Formula & Symmetry & Case & Theory & Result & experimental value \\
\hline
YMn3Al3GaO12 & R-3, no. 148 & parallel spins & AM05 & net spin moment 0.60 μB/atom & - \\
Sr2Rh4NiP3 & P-4m2, no. 115 & - & DFT (PBEsol) & electronic density of states near the Fermi level (within about 0.2 eV) 0.740 states/eV per atom; spin polarization around the Fermi energy 0.26 %; maximum site-projected spin moment 0.248 Bohr magnetons & - \\
SrLa2HfO6 & R-3 & - & evGW0@PBEsol & calculated band gap 5.85 eV & - \\
ordered HfMo0.5W0.5O5 & Pm, no. 6 & -0.5% isotropic strain within the (001) plane & HSE06@PBE & calculated band gap 2.62 eV & - \\
Ga2Si4O11 & P-1 & - & r2SCAN+D3(BJ) & volume 13.4 Å³/atom & - \\
Zr2WAu & P4/mmm, no. 123 & - & vdW-DF3-opt2 & enthalpy of formation -0.29 eV/atom & - \\
BiF3 & P63/mmc & - & PET-OMAD-S (machine-learned potential) & volume 12.8 Å³/atom & BiF3 (Fm-3m): volume 12.10 Å³/atom (295 K, diffraction) \\
Mg2Ni3Si & R-3m, no. 166 & ε_[0001] = -3%, uniaxial & DFT (PBEsol) & electronic density of states near the Fermi level (within about 0.2 eV) 0.350 states/eV per atom; strain energy per atom 9.335 meV/atom; uniaxial stress σ (positive in tension) -7.747 GPa & - \\
CsSrCO3F & P-6m2, no. 187 & - & r2SCAN meta-GGA & electron band mass 0.53 m_0 & - \\
Zr2TaMn3 & P4/mmm, no. 123 & ε_[001] = +0.8%, uniaxial & DFT (PBEsol) & volume 15.0 Å³/atom & - \\
Cd2Ge3O8 & C2/m & +1.2% uniaxial strain along [100] & HSE06 hybrid DFT & calculated direct gap Eg,dir 3.594 eV & - \\
BaSnCuSe3 & P21/m & - & BEEF-vdW & electronic density of states near the Fermi level (within about 0.4 eV) 0.461 states/eV per atom & - \\